KCeSiS4 (P21): calculated and measured properties

Band gap: calculated: r2SCAN+rVV10 0.95 eV; HSE 3.50 eV | expt.: 2.68 eV (powder, diffuse reflectance)
Density: calculated: r2SCAN+rVV10 3.16 g/cm³ | expt.: 3.176 g/cm³ (monoclinic, single crystal, from X-ray cell)